Calculated properties

Calculations on rhombohedral BiLiO₂ (R-3m) with SevenNet-l3i5+D3(BJ) (machine-learned potential) yield an atomic volume of 13.2 Å3/atom. In experiments on BiLiO2 (Ibam), the volume is 14.51 Å³/atom (diffraction). Calculations on monoclinic CoGe₄NiPd₂ (Pm) (+2% biaxial strain in the (001) plane) with DFT-PBEsol yield an atomic volume of 14.7 Å3/atom. With DFT-PBEsol, we obtain for T′-lanthanum cuprate (I4/mmm) (+2.25% shear strain between [100] and [001]) (remark: doubtful) an average DOS within approximately ±0.2 eV of the Fermi level of 0.132 states/eV per atom. With PET-MAD-S 1.6 (machine-learned potential), we obtain for InAl3 (P-6m2) a formation enthalpy of 0.15 eV/atom.